DFT results

[GGA-PBEsol] NbSi3C2Ge2 in P3m1: density of states within about 0.2 eV of the Fermi level = 0.375 states/eV per atom
[GGA-PBE] Li2AuPtCd4 in R3m: density of states within about 0.2 eV of the Fermi level = 0.286 states/eV per atom
[GGA-PBE] LaRu2Ge2 in I4/mmm, +1% biaxial strain in the (110) plane: density of states within about 0.2 eV of the Fermi level = 0.473 states/eV per atom, energy relative to the unstrained cell = 2.663 meV/atom, mean in-plane stress, positive in tension = 2.139 GPa
[GGA-PBEsol] Hf5CB4 in R-3m: density of states within about 0.2 eV of the Fermi level = 0.476 states/eV per atom
[PW91] BaIn2Si2 in P4mm (remark: doubtful): density of states within about 0.2 eV of the Fermi level = 0.207 states/eV per atom
[PBEsol+SOC] Pb2HgS2Te in I4mm: density of states within about 0.2 eV of the Fermi level = 0.329 states/eV per atom
[GGA-PBEsol] Ni5Zn4Ga in P4/m: density of states within about 0.2 eV of the Fermi level = 0.535 states/eV per atom
[r2SCAN meta-GGA] hcp nickel in P63/mmc, -2.4% biaxial strain in the (11-20) plane: density of states within about 0.2 eV of the Fermi level = 1.798 states/eV per atom, mean Fermi velocity = 2.377 10⁵ m/s, spin polarisation near the Fermi level = -84.04 %, largest spin moment on one atom = 0.712 μB, energy relative to the unstrained cell = 15.98 meV/atom, mean in-plane stress, positive in tension = -7.833 GPa; vs measured: unstrained Ni (fcc, Fm-3m): ordered moment 0.6 μB (for Ni, 0 K, neutron diffraction)
[r2SCAN meta-GGA] NiCd3 in Pm-3m: density of states within about 0.2 eV of the Fermi level = 0.399 states/eV per atom, mean Fermi velocity = 9.281 10⁵ m/s, shear modulus (Hill average) = 28.73 GPa, Young's modulus (Hill average) = 78.10 GPa, elastic constant C11 = 112.3 GPa, elastic constant C12 = 82.34 GPa
[GGA-PBE] NbAlN2 in P-3m1, +2.4% biaxial strain in the (0001) plane, other dimensions held: density of states within about 0.2 eV of the Fermi level = 0.293 states/eV per atom, mean Fermi velocity = 4.268 10⁵ m/s, energy relative to the unstrained cell = 21.62 meV/atom, mean in-plane stress, positive in tension = 13.86 GPa
[GGA-PBEsol] Ti3PtSi4 in Pm, +3% biaxial strain in the (001) plane: density of states within about 0.2 eV of the Fermi level = 0.713 states/eV per atom, energy relative to the unstrained cell = 14.00 meV/atom, mean in-plane stress, positive in tension = 4.795 GPa
[DFT-LDA] MnCoPdPt in Pmm2 (remark: not the ground state): density of states within about 0.2 eV of the Fermi level = 1.103 states/eV per atom, mean Fermi velocity = 2.427 10⁵ m/s, spin polarisation near the Fermi level = -31.64 %, largest spin moment on one atom = 3.448 μB
[GGA-PBEsol] ZrVSi2 in Pmn21, +3.6% shear strain between [001] and [010]: density of states within about 0.2 eV of the Fermi level = 0.666 states/eV per atom, energy relative to the unstrained cell = 6.194 meV/atom, shear stress = 3.667 GPa
[GGA-PBEsol] Hf2Zr2CN3 in Imm2, -1% biaxial strain in the (010) plane: density of states within about 0.2 eV of the Fermi level = 0.263 states/eV per atom, energy relative to the unstrained cell = 5.156 meV/atom, mean in-plane stress, positive in tension = -6.971 GPa
[r2SCAN meta-GGA] RuNiAl2 in P4/mmm, -2% biaxial strain in the (001) plane: density of states within about 0.2 eV of the Fermi level = 0.329 states/eV per atom, mean Fermi velocity = 5.655 10⁵ m/s
[GGA-PBE] Mn5FeSn2 in Amm2, +2.4% biaxial strain in the (010) plane, other dimensions held: density of states within about 0.2 eV of the Fermi level = 0.923 states/eV per atom, spin polarisation near the Fermi level = 8.76 %, largest spin moment on one atom = 1.952 μB, energy relative to the unstrained cell = 16.17 meV/atom, mean in-plane stress, positive in tension = 7.364 GPa
[DFT-LDA] AgIn3 in I4/mmm, +2% biaxial strain in the (001) plane: density of states within about 0.2 eV of the Fermi level = 0.414 states/eV per atom, mean Fermi velocity = 12.58 10⁵ m/s, energy relative to the unstrained cell = 5.525 meV/atom, mean in-plane stress, positive in tension = 1.757 GPa
[GGA-PBEsol] HfZrSe4 in R-3m: density of states within about 0.2 eV of the Fermi level = 0.375 states/eV per atom
[rVV10] ReW2S3Se3, sheet: density of states within about 0.2 eV of the Fermi level = 0.709 states/eV per atom
[GGA-PBEsol] manganese nickel nitride (Mn3NiN) in Pm-3m, -0.75% uniaxial strain along [001] (remark: doubtful): density of states within about 0.2 eV of the Fermi level = 1.053 states/eV per atom
[PW91] WMoCuAl5 in P4/mmm, +2.25% shear strain between [110] and [001]: density of states within about 0.2 eV of the Fermi level = 0.117 states/eV per atom
[GGA-PBEsol] Mo5Cr2 in Fmmm, -1% biaxial strain in the (001) plane: density of states within about 0.2 eV of the Fermi level = 0.730 states/eV per atom, energy relative to the unstrained cell = 4.064 meV/atom, mean in-plane stress, positive in tension = -4.474 GPa
[GGA-PBEsol] iron monoboride (FeB) in Cmcm: density of states within about 0.2 eV of the Fermi level = 0.793 states/eV per atom, mean Fermi velocity = 2.591 10⁵ m/s, spin polarisation near the Fermi level = -49.96 %, largest spin moment on one atom = 1.258 μB, Drude plasma energy (mean over directions) = 4.740 eV, resistivity times mean free path, ρλ (mean over directions) = 6.808 10⁻¹⁶ Ω m²; vs measured: FeB (Pnma): ordered moment 1.1 μB (for Fe, 4 K, magnetisation)
[GGA-PBEsol] rock-salt SiC in Fm-3m: density of states within about 0.2 eV of the Fermi level = 0.142 states/eV per atom, energy relative to the P63mc (form 1) structure = 660.7 meV/atom
[GGA-PBE] SnSb2S2Te2 in I-4m2: density of states within about 0.2 eV of the Fermi level = 0.364 states/eV per atom
[AM05] GaAl in Pm-3m: density of states within about 0.2 eV of the Fermi level = 0.403 states/eV per atom, mean Fermi velocity = 16.08 10⁵ m/s
[GGA-PBEsol] Sn2Pb3Ge5 in I-4m2: density of states within about 0.2 eV of the Fermi level = 0.146 states/eV per atom
[GGA-PBE] W3GeSi5 in Imm2 (remark: doubtful): density of states within about 0.2 eV of the Fermi level = 0.109 states/eV per atom
[DFT-LDA] Cd3B2Si3C2 in P-6m2: density of states within about 0.2 eV of the Fermi level = 0.261 states/eV per atom
[rev-vdW-DF2] InAlPBr in P4mm: density of states within about 0.2 eV of the Fermi level = 0.376 states/eV per atom, mean Fermi velocity = 4.554 10⁵ m/s
[WC] corundum-type titanium(III) oxide, +3% biaxial strain in the (0001) plane (remark: doubtful): density of states within about 0.2 eV of the Fermi level = 0.318 states/eV per atom
[RPBE] PtPd2NiGe4 in Pm, -2.25% biaxial strain in the (001) plane: density of states within about 0.2 eV of the Fermi level = 0.352 states/eV per atom